Computed values

Within B3LYP, AlSn15O32 (Fmmm) (remark: the magnetic order is undecided) is found to have a max. atomic moment of 0.21 Bohr magnetons and a saturation magnetization of 0.02 T.

CrN₁₂Ta₁₁ (C2, no. 5) was studied in DFT (r2SCAN), where its max. atomic moment equals 1.85 Bohr magnetons, its saturation magnetization equals 0.05 T, its magnitude of the spin polarisation P at the Fermi energy equals 40 % and its lowest energy among non-FM spin configurations, referenced to FM equals 5 meV per magnetic atom.

Sc8PtAu2 (C2/m) was studied in DFT (r2SCAN) (remark: the magnetic order is undecided), where its max. atomic moment equals 0.24 Bohr magnetons, its saturation magnetization equals 0.00 T, its magnitude of the spin polarisation P at the Fermi energy equals 0.00 % and its lowest energy among non-FM spin configurations, referenced to FM equals -2 meV per magnetic atom.

Within DFT (r2SCAN), Hf6CN2 (P-31m) is found to have a max. atomic moment of 0.04 Bohr magnetons, a saturation magnetization of 0.07 T and a magnitude of the spin polarisation P at the Fermi energy of 3 %.

Within DFT (r2SCAN), AlNi₁₂Pt₃ (P4/mmm, no. 123) is found to have a max. atomic moment of 0.92 Bohr magnetons, a saturation magnetization of 0.57 T, a magnitude of the spin polarisation P at the Fermi energy of 68 % and a lowest energy among non-FM spin configurations, referenced to FM of 7 meV per magnetic atom.

Within r2SCAN+rVV10, Ta2MnAl3 (P63/mmc) is found to have a max. atomic moment of 2.94 Bohr magnetons, a saturation magnetization of 0.00 T, a magnitude of the spin polarisation P at the Fermi energy of 0.00 % and a lowest energy among non-FM spin configurations, referenced to FM of -163 meV per magnetic atom.

Mn₆O₂₃Sr₁₂ (P1̄, no. 2) was studied in r2SCAN+U+rVV10, where its max. atomic moment equals 3.13 Bohr magnetons, its saturation magnetization equals 0.00 T and its lowest energy among non-FM spin configurations, referenced to FM equals -30 meV per magnetic atom.

Within r2SCAN+rVV10, cobalt aluminum oxide spinel is found to have a max. atomic moment of 2.43 Bohr magnetons, a saturation magnetization of 0.00 T and a lowest energy among non-FM spin configurations, referenced to FM of -18 meV per magnetic atom. When it is measured, the ordered moment is 1.9 μB (spinel, for Co, 3 K, neutron powder diffraction).

Within r2SCAN+rVV10, Al₅CoGd (Cmcm, no. 63) is found to have a max. atomic moment of 7.17 Bohr magnetons, a saturation magnetization of 0.00 T, a magnitude of the spin polarisation P at the Fermi energy of 0.00 % and a lowest energy among non-FM spin configurations, referenced to FM of -17 meV per magnetic atom.

Within DFT (r2SCAN), Ti3Se4 (C2/m) (remark: the magnetic order is undecided) is found to have a max. atomic moment of 0.77 Bohr magnetons, a saturation magnetization of 0.00 T and a magnitude of the spin polarisation P at the Fermi energy of 0.00 %.

MgO₁₀V₄ (P1̄, no. 2) was studied in r2SCAN+U (remark: the magnetic order is undecided), where its max. atomic moment equals 0.69 Bohr magnetons, its saturation magnetization equals 0.13 T and its lowest energy among non-FM spin configurations, referenced to FM equals 0.0 meV per magnetic atom.

MnO₄Ti₂ (I4₁/a, no. 88) was studied in r2SCAN+U+rVV10 (remark: the magnetic order is undecided), where its max. atomic moment equals 4.04 Bohr magnetons, its saturation magnetization equals 0.43 T and its lowest energy among non-FM spin configurations, referenced to FM equals -21 meV per magnetic atom.

GePrTi (P4/nmm, no. 129) was studied in DFT (r2SCAN) (remark: 4f moments left out), where its max. atomic moment equals 0.86 Bohr magnetons, its saturation magnetization equals 0.00 T and its magnitude of the spin polarisation P at the Fermi energy equals 0.00 %.

Fe₂Zn (P3̄m1, no. 164) was studied in DFT (r2SCAN), where its max. atomic moment equals 2.57 Bohr magnetons, its saturation magnetization equals 1.53 T, its magnitude of the spin polarisation P at the Fermi energy equals 29 % and its lowest energy among non-FM spin configurations, referenced to FM equals 66 meV per magnetic atom.

Within DFT (r2SCAN), GdKO₃Pd (C2/m, no. 12) is found to have a max. atomic moment of 6.85 Bohr magnetons, a saturation magnetization of 0.00 T and a lowest energy among non-FM spin configurations, referenced to FM of -2 meV per magnetic atom.

Ir₈La₁₆Ni₇O₄₈Sn (P1̄, no. 2) was studied in r2SCAN+U (remark: the magnetic order is undecided), where its max. atomic moment equals 1.68 Bohr magnetons, its saturation magnetization equals 0.05 T, its magnitude of the spin polarisation P at the Fermi energy equals 97 % and its lowest energy among non-FM spin configurations, referenced to FM equals -4 meV per magnetic atom.

InNb16V15O80 (Cm) was studied in DFT (r2SCAN) (remark: the magnetic order is undecided), where its max. atomic moment equals 0.23 Bohr magnetons, its saturation magnetization equals 0.01 T and its magnitude of the spin polarisation P at the Fermi energy equals 75 %.

AgFe₄ (Fmmm, no. 69) was studied in DFT (r2SCAN), where its max. atomic moment equals 2.96 Bohr magnetons, its saturation magnetization equals 1.98 T, its magnitude of the spin polarisation P at the Fermi energy equals 52 % and its lowest energy among non-FM spin configurations, referenced to FM equals 10 meV per magnetic atom.

Within DFT (r2SCAN), MnNiP₂ (Pmc2₁, no. 26) is found to have a max. atomic moment of 1.96 Bohr magnetons, a saturation magnetization of 0.00 T, a magnitude of the spin polarisation P at the Fermi energy of 0.00 % and a lowest energy among non-FM spin configurations, referenced to FM of -56 meV per magnetic atom.

P₆₄SV₁₅ (C2, no. 5) was studied in DFT (r2SCAN), where its max. atomic moment equals 1.70 Bohr magnetons and its saturation magnetization equals 0.03 T.

Within r2SCAN+rVV10, SbSe₄U (P2₁/m, no. 11) (remark: the magnetic order is undecided) is found to have a max. atomic moment of 1.61 Bohr magnetons, a saturation magnetization of 0.00 T, a magnitude of the spin polarisation P at the Fermi energy of 0.00 % and a lowest energy among non-FM spin configurations, referenced to FM of -2 meV per magnetic atom.

NbTe₅ (Cmcm, no. 63) was studied in r2SCAN+D4, where its max. atomic moment equals 0.51 Bohr magnetons, its saturation magnetization equals 0.00 T, its magnitude of the spin polarisation P at the Fermi energy equals 0.00 % and its lowest energy among non-FM spin configurations, referenced to FM equals -10 meV per magnetic atom.

Within DFT (r2SCAN), Sm₅Tl₄ (P6₃/mcm, no. 193) (remark: 4f moments left out) is found to have a max. atomic moment of 0.13 Bohr magnetons, a saturation magnetization of 0.04 T, a magnitude of the spin polarisation P at the Fermi energy of 36 % and a lowest energy among non-FM spin configurations, referenced to FM of 8 meV per magnetic atom.

Te₂Ti₃ (I4/mmm, no. 139) was studied in DFT (r2SCAN), where its max. atomic moment equals 0.97 Bohr magnetons, its saturation magnetization equals 0.00 T, its magnitude of the spin polarisation P at the Fermi energy equals 0.00 % and its lowest energy among non-FM spin configurations, referenced to FM equals -53 meV per magnetic atom.